{"formula": "double perovskite Ba2MgMoO6", "case": "Ca_Mg, 1/4 substitution", "xc": "BEEF-vdW", "substitutional energy [eV]": -0.19}
{"formula": "Au3Cu2Mg2", "sg": "I4mm", "xc": "r²SCAN", "density ρ [g/cc]": 11.38, "average nearest-neighbor distance ⟨d_NN⟩ [Å]": 2.707, "Mg–neighbour distance averaged over the 10 closest atoms [Å]": 2.776, "Cu–neighbour distance averaged over the 10 closest atoms [Å]": 2.758}
{"formula": "ZrSe", "sg": "Cmcm", "xc": "mBEEF", "DOS near E_F (about ±0.4 eV) [states/eV per atom]": 0.373}
{"formula": "CoMn2Sn", "sg": "F-43m", "case": "Mo_Mn (next to 4 Co and 4 Mn), 1/16 substitution", "xc": "PBEsol+DMFT", "max. long-lived d moment (PM state) [Bohr magnetons]": 3.190, "largest unscreened (instantaneous) d-shell local moment [Bohr magnetons]": 3.420}
{"formula": "Hf3Li2N6Zr", "sg": "Cm", "xc": "evGW0@r²SCAN", "computed bandgap energy [eV]": 2.78}
{"formula": "IrTi3(010)", "sg": "Immm", "case": "6.6 Å thick film", "xc": "GGA-PBEsol", "computed bandgap energy [eV]": 0.00, "observed": "bulk IrTi3 (Pm-3n): band gap = 0 eV (a metal, no gap)"}
{"formula": "MoPt(101)", "sg": "P4/mmm", "case": "9.0 Å thick film", "xc": "HSE", "computed bandgap energy [eV]": 0.00}
{"formula": "Ag2Cu3Al2", "sg": "C2/m", "case": "(001) surface, 13.8 Å film", "xc": "GGA-PBEsol", "computed bandgap energy [eV]": 0.00}